DFT results

r2SCAN run on ZrTiC (C2/m) finished: magnetic moment per atom = 0.0 μ_B/atom
r2SCAN run on VSi15(CN2)8N16 (P1) (remark: the magnetic order is undecided) finished: magnetic moment per atom = 0.0 μ_B/atom
HSE06 run on MgZn2O3 (Cmc2_1) finished: calculated energy gap = 3.4 eV; vs observed: MgZn2O3 (alloy, P63mc): band gap 3.99 eV (film, optical transmission)
r2SCAN run on Ca4RuN4 (P-1), (221) facet finished: γ_surf = 0.8 J m-2
r2SCAN run on Tl3BiTe (P4/nmm) finished: density ρ = 9.44 g/cm³, decomposition energy ΔE_d (compound minus competing phases) = 67 meV/atom, cohesive energy E_c = 2.32 eV atom⁻¹, DOS(E_F) = 0.48 per eV per atom
r2SCAN run on PbLa2O2 (I4/mmm), (102) facet finished: γ_surf = 0.7 J m-2
r2SCAN run on Ba3Ru2O9 (R-3m) finished: compression modulus = 105 GPa
LDA run on B82 Ni2In, compare: mixture finished: LDA equilibrium volume = 12.98 Å³ per atom, E_f (LDA) = -0.063 eV atom⁻¹; vs observed: volume 12.97 Å³/atom (diffraction)
the study of adsorption in HSE06 (starting from r2SCAN+rVV10's structures) run on wurtzite MgTe (P63mc), (11-20) surface finished: adsorption energy E_ads of CO calculated with the HSE06 hybrid functional = -0.36 eV
an optimally tuned hybrid (PBE-based) run on 1T-tin diselenide finished: tuned short-range exact-exchange admixture = 21.1 %, spread of the Wannier function used for tuning = 5.05 Å²
r2SCAN, with faces that a learned potential relaxed and DFT didn't run on Eu3InO (Pm-3m) finished: nanoparticle formation energy ΔE_f at a size of 5 nm, using slab models relaxed only with a machine-learned interatomic potential = -1.370 eV atom⁻¹
r2SCANh run on Bi8CuSi7O28 (P1) finished: ΔH_f = -2.0 eV atom⁻¹
r2SCANh run on Zn8O2(BO3)3(OH)3 (R32) finished: average volume per atom = 12 Å³ per atom
RPBE run on FeCo2 (P4/mmm), (102) facet finished: vacuum work function = 4.3 eV
r2SCAN+rVV10 run on SrBeSbH (P3m1) finished: magnetic moment per atom = 0.0 μ_B/atom
r2SCAN run on GeSiO4 (P3_121) finished: density ρ = 3.49 g/cm³, decomposition energy ΔE_d (compound minus competing phases) = 41 meV/atom, cohesive energy E_c = 5.70 eV atom⁻¹
r2SCAN+rVV10 run on tetraarsenic tetraselenide (As4Se4) (P2_1/c) finished: equilibrium crystal shape (ECS) elongation = 1.12, equilibrium crystal shape (ECS) flatness = 1.03, percentage area of the main crystallographic form in the equilibrium habit = 20 %, formation energy at a particle size of 5 nm = -0.068 eV atom⁻¹
r2SCAN run on Ti5Nb5Ge6 (Amm2) finished: density ρ = 7.04 g/cm³, decomposition energy ΔE_d (compound minus competing phases) = 61 meV/atom, cohesive energy E_c = 5.54 eV atom⁻¹, DOS(E_F) = 0.60 per eV per atom
r2SCAN run on Fe3Al2Si (P-3m1) finished: calculated energy gap = 0.0 eV
r2SCAN run on SrRh2Si9 (C2/c) finished: magnetic moment per atom = 0.0 μ_B/atom
r2SCAN run on Zr15SnO32 (Im-3m), NM calculation finished: average volume per atom = 11 Å³ per atom
the study of adsorption in HSE06 (starting from r2SCAN's structures) run on MgZr2S4 (Cmmm), (201) facet finished: H adsorption energy (HSE06) = 0.07 eV
HSE06 run on Y6Pd2C (C2/m) (remark: the magnetic order is undecided) finished: highest magnetic moment on any atom = 0.08 Bohr magnetons, μ_0M = 0.07 T
r2SCAN run on CuScSnS3 (Cmc2_1) finished: density ρ = 4.39 g/cm³, decomposition energy ΔE_d (compound minus competing phases) = 31 meV/atom, cohesive energy E_c = 4.47 eV atom⁻¹